First-principles data

compound  space group  system  functional  remark  result  expt.
BiOF  P63mc  -  r2SCAN  -  theoretical density 9.608 g/cc; ⟨d<sub>NN</sub>⟩ 2.275 Å; unit cell dimension a 4.079 Å; unit cell dimension c 5.851 Å; ⟨d⟩ from the O site to its 10 NNs 2.623 Å  BiOF (zavaritskite, P4/nmm): density 9 g/cm³ (synthetic)
Mn3 Si1  Pm-3n, No. 223  -  MS-PBEl  -  computed VBM–CBM gap 0.00 eV  Mn3 Si1 (Fm-3m): band gap 0 eV (metallic, no gap)
C54 TiGe<sub>2</sub>  Fddd, No. 70  -  r2SCAN  -  electronic DOS in a window of about ±0.2 eV centered on the Fermi energy 0.334 states/eV per atom; Drude ħω_p (rms average over x, y and z) 5.004 eV; mean ρ<sub>0</sub> × λ over crystal directions 14.48 10⁻¹⁶ Ω m²  -
Ba2 Ga2 Sr1  P-3m1, No. 164  -  vdW-DF3-opt2  -  volume per atom 37.0 Å3/atom  -
Ca3 Pb1 Sn2 Te6  C2/m, No. 12  (001) biaxial strain, ε = +1%  TASK  -  computed minimum direct band gap 1.034 eV  -
Ba1 Cu2 O2  I4<sub>1</sub>/amd, No. 141  under 6 GPa  PET-MAD-S 1.6 (machine-learned potential)  -  volume per atom 15.3 Å3/atom  Ba1 Cu2 O2 (I41/amd) at ambient pressure: volume 16.48 Å³/atom (diffraction)
B1 Pd1  Cmcm, No. 63  -  r2SCAN-L  doubtful: it relaxed to a cell whose proportions differ from the given one's by over 8%  computed VBM–CBM gap 0.00 eV  -
K2SnHfSe4  P2/m  +3.38% shear strain between [100] and [010]  SOGGA  -  strain energy per atom 3.036 meV atom⁻¹; τ<sub>shear</sub> 1.064 GPa  -
Fe1 W3  Fm-3m, No. 225  -  HSE06  not the ground state; without LO-TO splitting  highest phonon wavenumber at q = 0 (without LO–TO splitting) 231 cm⁻¹  -
ScZrSn  I4mm  -  AM05  -  volume per atom 21.7 Å3/atom  -
B8 BaO  -  -  B3PW91  -  computed minimum direct band gap 4.229 eV  BaO (NaCl type, Fm-3m): smallest direct gap 3.98 eV (single crystal, 2 K, direct gap at X point)
Rh1 Y3 Zn2  P4/mmm, No. 123  -  r2SCAN  -  computed VBM–CBM gap 0.00 eV  -
Al5 As1 N2 P2  I-4m2, No. 119  under 3 GPa  HSE06  -  computed minimum direct band gap 2.491 eV  -
ordered Y<sub>2</sub>GeBr<sub>0.5</sub>Cl<sub>1.5</sub>  Cm, No. 8  -  HSE06+D3(BJ)  doubtful  electron effective mass m* 0.27 m0  -
ordered K<sub>2</sub>Te<sub>0.5</sub>Se<sub>0.5</sub>  P4/mmm, No. 123  -  PBEsol+D3(BJ)-ATM  -  electron effective mass m* 0.31 m0  -
Ag1 Ga1 Mg1 Se3  Cm, No. 8  -  r2SCAN  -  reciprocal of the direction-averaged inverse hole effective mass 0.861 m0  -
wurtzite InP  P63mc  -0.75% uniaxial strain along [1-100]  SCAN+rVV10  -  volume per atom 25.2 Å3/atom  unstrained InP (F-43m): volume 25.41 Å³/atom (diffraction)
Cu7 Si1  Fm-3m, No. 225  -1% strain applied along the [110] axis  HSE06  without LO-TO splitting  highest phonon wavenumber at q = 0 (without LO–TO splitting) 276 cm⁻¹  -
geikielite (MgTiO3)  R-3  +3% biaxial strain in the (11-20) plane  BEEF-vdW  -  computed VBM–CBM gap 3.33 eV  unstrained MgTiO3 (R-3): band gap 3.7 eV (298 K)
Al2 Ba1 Se6 Si1  P1, No. 1  under biaxial strain of +2.4% in the (010) plane, other dimensions fixed  r2SCANh  -  computed VBM–CBM gap 3.64 eV  -
ordered Cu<sub>2</sub>Sn<sub>0.5</sub>Si<sub>0.5</sub>S<sub>3</sub>  Cm, No. 8  -  PBEsol+D3  -  volume per atom 18.0 Å3/atom  -
CuPt-ordered In<sub>0.5</sub>Al<sub>0.5</sub>P  -  +1% strain applied along the [0001] axis  optB88-vdW  -  computed VBM–CBM gap 1.35 eV  In0.5Al0.5P (alloy, F-43m): smallest direct gap 2.69 eV (film, 5 K)
O2 S3 Sb2 Sr2  C2/m, No. 12  (001) biaxial strain, ε = -2.4%  PBEsol+D3  -  computed minimum direct band gap 1.208 eV  unstrained O2 S3 Sb2 Sr2 (P21/c): band gap 2.44 eV (powder, diffuse reflectance)
Nb2B3  Imm2  -  HSE06  -  electronic DOS in a window of about ±0.2 eV centered on the Fermi energy 0.408 states/eV per atom  -
Ge2 V1 W3  P4/mmm, No. 123  -  MACE-MPA-0 (machine-learned potential)  -  Voigt–Reuss–Hill shear modulus 70.77 GPa; Hill Young's modulus E<sub>H</sub> 191.5 GPa; C<sub>11</sub> 315.7 GPa; C<sub>12</sub> 167.6 GPa; C<sub>13</sub> 180.3 GPa; C<sub>33</sub> 270.5 GPa  -
Tl2HSBr  P4mm  -  PBEsol  -  formation energy per atom -0.47 eV/atom  -
Sc7InO12  Pm  -  r2SCAN+D3(BJ)-ATM  doubtful: it includes the strain energy of another functional's geometry  ΔE<sub>mix</sub> vs. Pnma Sc<sub>2</sub>O<sub>3</sub> and Pnma In<sub>2</sub>O<sub>3</sub> 7.779 meV atom⁻¹  -
VRe2  I4/mmm  -  BEEF-vdW  -  electronic DOS in a window of about ±0.2 eV centered on the Fermi energy 0.763 states/eV per atom; avg. Fermi velocity v<sub>F</sub> 5.615 10⁵ m/s  -
ordered Ga<sub>0.25</sub>Al<sub>0.75</sub>P<sub>0.75</sub>Sb<sub>0.25</sub>  Pmm2, No. 25  with the lattice vectors of GaAl<sub>3</sub>P<sub>3</sub>As  DD-r2SCANH  -  computed minimum direct band gap 1.600 eV  -
Ti4AuInC2  P-6m2  -  PBEsol  without LO-TO splitting  highest phonon wavenumber at q = 0 (without LO–TO splitting) 640 cm⁻¹  -
Cd2 Mg4 S3 Se3  P3m1, No. 156  -  PBEsol  -  bulk modulus 53 GPa  -
Ag1 Se1  C2/m, No. 12  -  optB88-vdW  doubtful: it relaxed to a cell whose proportions differ from the given one's by over 8%  electronic DOS in a window of about ±0.4 eV centered on the Fermi energy 0.601 states/eV per atom; max. Γ phonon freq. (computed cell) 154.2 cm⁻¹  -